Ir2Pd2GeSi (P3m1) / DFT (PBE) / cell volume per atom 15.2 Å3/atom
hexagonal TaMoCo₆ (P6̄m2, No. 187), under an applied pressure of 2.5 GPa / DFT (PBEsol) / cell volume per atom 11.2 Å3/atom
cubic TaAg₃ (Pm3̄m, No. 221), -3% axial strain in the [111] direction / PET-OMat-S (machine-learned potential) / strain energy per atom 4.869 meV/atom / σ_uniaxial (tensile > 0) -2.599 GPa
tetragonal Ga₂AlSb₃ (I4̄m2, No. 119) / PW91 / bulk modulus K 46 GPa
monoclinic W₂Mo₂BP (P2₁, No. 4) / optB86b-vdW (remark: doubtful: it includes the strain energy of another functional's geometry) / formation energy per atom -0.10 eV/atom
orthorhombic TiTaGe₂Si₂ (F222, No. 22), shear strain of +4.5% between the [010] and [001] directions / DFT (r2SCAN) / ⟨d_NN⟩ 2.559 angstrom / minimum first-shell coordination distance d_min of Ge 2.538 angstrom / distance from Ge to its farthest first-shell neighbor 2.877 angstrom
cubic KPdIn (F4̄3m, No. 216) / MS2 / density of states within about 0.2 eV of the Fermi energy 0.535 states/eV per atom
marcasite-type FeSe₂ (Pnnm, No. 58), -1.5% axial strain in the [001] direction / DFT (PBE) (remark: doubtful) / cell parameter a 4.836 angstrom / unit-cell parameter b 5.796 angstrom / lattice parameter c 3.552 angstrom / mass density 7.132 g/cm3 / ⟨d_NN⟩ 2.371 angstrom / minimum first-shell coordination distance d_min of Fe 2.371 angstrom; vs measured: FeSe2 (Pnnm): a = 4.801, b = 5.787, c = 3.586 Å (single crystal, on the paper's own axes); unstrained FeSe2 (ferroselite, Pnnm): density 7.07 g/cm³ (calculated from unit cell, X-ray density)